First-principles data

GW (G0W0@HSE06) gives B3PAsSb (Cm) a theoretical E_g of 1.4 eV.
rVV10 gives SnHfS2Te2 (P3m1) (+3% uniaxial strain along [11-20]) a cell volume per atom of 28 Å3/atom.
r²SCAN+rVV10 gives Ni2TaAs2 (P-3m1) (on the lattice of HfNi2As2) a density of states within about 0.2 eV of the Fermi energy of 0.468 states/eV per atom.
HSE06 gives Ga2ZnSiAs4 (I-42m) (remark: without LO-TO splitting) a highest optical phonon frequency at Γ of 393 cm⁻¹.
r²SCAN gives AlGaB2N4 (Amm2) (-0.8% biaxial strain in the (001) plane) a lowest zone-center optical phonon frequency (negative if imaginary) of 197.9 cm⁻¹, an average lattice thermal conductivity at 300 K of 72.48 W m⁻¹ K⁻¹ and a direction-averaged lattice contribution to the thermal conductivity at 300 K with every element isotopically pure of 77.10 W m⁻¹ K⁻¹.
Experimentally, Pt3Cr (Pm-3m) has a saturation moment per atom of 0.63 μB (spontaneous magnetization). HSE06 gives L12 Pt3Cr (Pm-3m) a net magnetic moment μ of 0.7 μB/atom.
PBEsol gives TaB3 (C2/m) a theoretical E_g of 0.0 eV.
HSE06 predicts that CdMgSSe (P3m1) (+1% biaxial strain in the (0001) plane) has a theoretical E_g of 2.3 eV.
PBEsol gives CsLiGeF6 (P312) (remark: without LO-TO splitting) a highest optical phonon frequency at Γ of 583 cm⁻¹.
r²SCAN predicts that NbTaMg4N6 (Cm) has a unit cell dimension a of 5.953 Å, a unit-cell parameter b of 10.13 Å, a unit-cell parameter c of 5.240 Å, a ρ of 4.785 g cm⁻³, a mean NN distance of 1.975 Å and a β angle of the conventional unit cell of 90.02 °.
PBEsol gives NaLiSc2Te4 (I-4) a theoretical E_g^dir of 2.165 eV.
TASK predicts that Ga2InN2Sb (P1) has a density of states within about 0.4 eV of the Fermi energy of 0.139 states/eV per atom.
r²SCAN predicts that In6N2P2SbAs (P1) has a formation energy per atom of -0.1 eV/atom.
When TiO2 (P42/mnm) is measured, the volume is 10.41 Å³/atom (diffraction). HISS predicts that TiO2 (Pna21) has a cell volume per atom of 24 Å3/atom.
HSE06 gives AuRh3La2 (R-3m) a bulk modulus B of 136 GPa.
r²SCAN gives ZnHgMgSSe2 (Cc) a cell volume per atom of 25 Å3/atom.
r²SCAN+D3(BJ) gives 3R-niobium(IV) selenide a lowest zone-center optical phonon frequency (negative if imaginary) of 134.3 cm⁻¹.
PBEsol predicts that RhCoF6 (R-3) has a lowest zone-center optical phonon frequency (negative if imaginary) of 136.5 cm⁻¹.
MACE-MPA-0+D3(BJ) (machine-learned potential) predicts that Zn2Cd2MgSe5 (Imm2) has a Hill shear modulus of 16.49 GPa, a VRH Young's modulus of 44.75 GPa, a VRH Poisson's ratio of 0.357, a polycrystalline P-wave velocity of 3.852 km s⁻¹, a shear sound speed (polycrystalline) of 1.818 km s⁻¹ and a Debye temperature derived from elastic moduli of 206.2 K.
N12 predicts that Be2Si2P3Sb (C2) has an electron effective mass of 0.27 m_0.
PBEsol gives AgInC4N4 (P-43m) (at 6 GPa) a cell volume per atom of 22 Å3/atom.
PET-MAD-S 1.6 (machine-learned potential) predicts that Pb4Se2STe (Cm) has a shear sound speed (polycrystalline) of 1.676 km s⁻¹ and a Debye temperature derived from elastic moduli of 178.8 K.
r²SCAN gives Sn16Sr5Ba3 (Pm) a shear sound speed (polycrystalline) of 1.530 km s⁻¹ and a Debye temperature derived from elastic moduli of 154.6 K.
PET-OMAD-S (machine-learned potential) predicts that Si3GeO8 (C2) has a Hill shear modulus of 33.52 GPa, a VRH Young's modulus of 56.12 GPa, a maximum zone-centre phonon frequency ω_max of the modelled cell of 1145 cm⁻¹, a SiO2–GeO2 mixing energy (P41212 endmembers as reference) of 6.710 meV atom⁻¹, a VRH Poisson's ratio of -0.163 and a polycrystalline P-wave velocity of 4.682 km s⁻¹.